DFT results

rhombohedral PbGe$_{2}$Br$_{6}$ (R$\bar{3}$m), neutral Pb-on-Ge antisite defect, 36-atom cell by GW (G0W0@PBEsol) (remark: doubtful: the cells may differ in a second way, such as a distortion that only some of them made, so their differences needn't come from the stated change) => calculated maximum gap around the Fermi energy 3.067 eV, calculated energy separation between the highest filled and lowest empty states 3.067 eV
SbSeCl, free-standing 2D crystal by HSE06 => calculated maximum gap around the Fermi energy 1.954 eV, calculated energy separation between the highest filled and lowest empty states 1.954 eV
rhombohedral YScCS (R3m), substitutional Zr on the Y site, 1 in 13 by HSE06 => calculated maximum gap around the Fermi energy 0.368 eV, calculated energy separation between the highest filled and lowest empty states 0.000 eV
tetragonal Ga$_{2}$Al$_{4}$P$_{3}$Sb$_{3}$ (P$\bar{4}$m2), substitutional In on the Ga site, 12.5% In by HSE06 => calculated maximum gap around the Fermi energy 1.015 eV, calculated energy separation between the highest filled and lowest empty states 1.015 eV
cubic antiperovskite Rb$_{3}$AuO by B1WC => calculated maximum gap around the Fermi energy 1.074 eV, calculated energy separation between the highest filled and lowest empty states 1.074 eV
triclinic In$_{2}$Ga$_{5}$Sb$_{7}$ (P1) by revM06 => calculated maximum gap around the Fermi energy 1.910 eV, calculated energy separation between the highest filled and lowest empty states 1.910 eV
wurtzite-derived Zn$_{3}$MoN$_{4}$ by SCAN+rVV10 => calculated maximum gap around the Fermi energy 2.418 eV, calculated energy separation between the highest filled and lowest empty states 2.418 eV
CaSi2O5 (P-1), In substituting for Si (site 5 of 5), 1 in 8 by DD-r2SCANH (remark: doubtful) => calculated maximum gap around the Fermi energy 4.628 eV
triclinic Fe$_{3}$Al$_{2}$Si$_{3}$ (P$\bar{1}$), substitutional C on the Si site (7-fold site), 4.17% C by r2SCAN+rVV10 => calculated maximum gap around the Fermi energy 0.415 eV, calculated energy separation between the highest filled and lowest empty states 0.415 eV; vs experimental value: undoped Fe3Al2Si3 (P-1): band gap 0.18 eV (polycrystal, Arrhenius plot of resistivity)
rhombohedral SnS$_{2}$ (R$\bar{3}$m), substitutional Ir on the Sn site (site 1 of 2), 1 in 12 by HSE06+D3(BJ) => calculated maximum gap around the Fermi energy 1.422 eV, calculated energy separation between the highest filled and lowest empty states 0.376 eV, net μ$_{spin}$ per cell 1 μB, maximum spin magnetic moment on a single atom 0.468 μB; vs experimental value: undoped SnS2 (CdI2 type, P-3m1): band gap 2.22 eV (single crystal, 300 K, indirect, allowed transitions, optical absorption)
monoclinic HfS$_{3}$ (P2$_{1}$/m) by rVV10 => calculated maximum gap around the Fermi energy 1.169 eV, calculated energy separation between the highest filled and lowest empty states 1.169 eV; vs experimental value: band gap 2.45 eV (monoclinic P2_1/m, single crystal, UV-VIS absorption)
LiLa2FeO6 (R-3), Ge substituting for Fe, 1 in 4 by PBEsol (remark: not the ground state) => calculated maximum gap around the Fermi energy 0.739 eV, calculated energy separation between the highest filled and lowest empty states 0.000 eV